Calculated properties

## Al2NP [R3m]
PBE+D3 results
average volume per atom: 15.2 Å³ per atom

## orthorhombic WTiO4 [Cmmm], +2.4% biaxial strain in the (001) plane
CHGNet 0.3.0 (machine-learned potential) results
remark: doubtful: it relaxed to a cell whose proportions differ from the given one's by over 8%
average volume per atom: 11.8 Å³ per atom

## monoclinic TiZrSe2Te2 [P2/m], -0.8% biaxial strain in the (001) plane
LDA results
average volume per atom: 24.5 Å³ per atom

## rutile cobalt(II) fluoride, -0.8% biaxial strain in the (001) plane
LDA results
average volume per atom: 10.7 Å³ per atom
measured: unstrained CoF2 (P42/mnm): volume = 11.68 Å³/atom (293 K, diffraction)

## cubic SnNiAg2 [Fm-3m]
PET-OMat-S (machine-learned potential) results
average volume per atom: 17.3 Å³ per atom

## trigonal AlGa5Sb6 [P3m1]
PBEsol results
average volume per atom: 28.6 Å³ per atom

## α-Zr [P63/mmc]
PBE results
average volume per atom: 23.4 Å³ per atom
measured: volume = 23.28 Å³/atom (diffraction)

## rhombohedral Ag3LiH4F8 [R-3m], at 1.5 GPa
LDA results
average volume per atom: 11.3 Å³ per atom

## trigonal Cd3SSeTe [P3m1]
Stillinger-Weber (force field) results
average volume per atom: 28.6 Å³ per atom

## orthorhombic Sn2NiPd [Pmn21]
PBE results
average volume per atom: 18.8 Å³ per atom

## orthorhombic NiRuGe2 [Pmn21], -2% biaxial strain in the (010) plane
r²SCAN results
average volume per atom: 13.8 Å³ per atom

## AlTaO4 [P-4m2], at 8 GPa
PBE results
average volume per atom: 9.7 Å³ per atom
measured: AlTaO4 (C2/m) at ambient pressure: volume = 11.73 Å³/atom (diffraction)

## monoclinic Ni3PdPt4Si8 [Pm]
MACE-MPA-0 (machine-learned potential) results
average volume per atom: 14.1 Å³ per atom

## orthorhombic CuNi [Cmmm], at 3 GPa
PBE results
average volume per atom: 11.2 Å³ per atom

## trigonal AlW2Ti2C3 [P3m1], +1% biaxial strain in the (0001) plane
PET-OMat-S (machine-learned potential) results
average volume per atom: 12.2 Å³ per atom

## rhombohedral Ga3In4As7 [R3m], -2% biaxial strain in the (0001) plane
PBEsol results
average volume per atom: 25.1 Å³ per atom

## rhombohedral Al2Hf5C3 [R-3m], -1.2% uniaxial strain along [11-20]
PBE results
average volume per atom: 15.8 Å³ per atom

## orthorhombic ZrHf3N4 [Cmmm], +1% biaxial strain in the (001) plane
PBE results
average volume per atom: 11.9 Å³ per atom

## tetragonal Cd2SeTe [P-4m2], +1% biaxial strain in the (001) plane
PET-MAD-S 1.6 (machine-learned potential) results
average volume per atom: 32.2 Å³ per atom

## orthorhombic SnMgO2 [Imma], at 2 GPa
PBE+D3(BJ) results
average volume per atom: 15.5 Å³ per atom

## orthorhombic In3P2As [C222], +0.5% uniaxial strain along [010]
GFN1-xTB (tight binding) results
average volume per atom: 27.1 Å³ per atom

## orthorhombic CoW5 [Cmmm], at 5 GPa
PBEsol results
average volume per atom: 14.7 Å³ per atom

## cubic PtIr [Pm-3m]
revTPSS results
average volume per atom: 14.8 Å³ per atom

## Nb [Fm-3m]
PBEsol results
average volume per atom: 18.1 Å³ per atom
measured: Nb (Im-3m): volume = 18.07 Å³/atom (diffraction)

## corundum-type gallium oxide, at 3 GPa
PBEsol results
average volume per atom: 9.6 Å³ per atom
measured: Ga2O3 (C2/m) at ambient pressure: volume = 10.44 Å³/atom (273 K, diffraction)

## tetragonal CrTiN2 [P4/mmm], +2.4% biaxial strain in the (110) plane
PBEsol results
average volume per atom: 9.3 Å³ per atom

## orthorhombic AlMnF5 [Cmcm], spins alternating (001) planes
PBEsol results
average volume per atom: 12.2 Å³ per atom
measured: AlMnF5 (Cmcm): volume = 12.03 Å³/atom (diffraction)

## 3C-SiC [F-43m], +1% biaxial strain in the (111) plane
PBEsol results
average volume per atom: 10.5 Å³ per atom
measured: unstrained SiC (F-43m): volume = 10.35 Å³/atom (diffraction)

## galena (lead sulfide) [Fm-3m]
RPBE results
average volume per atom: 27.8 Å³ per atom
measured: volume = 25.86 Å³/atom (120 K, diffraction)

## CsCl-type PtAl
PBEsol results
average volume per atom: 14.4 Å³ per atom

## LaLuTa2O8 [C2], -3.6% biaxial strain in the (100) plane
PBEsol results
average volume per atom: 12.1 Å³ per atom

## fluorite magnesium fluoride [Fm-3m]
rev-vdW-DF2 results
average volume per atom: 10.2 Å³ per atom
measured: MgF2 (P42/mnm): volume = 10.87 Å³/atom (diffraction)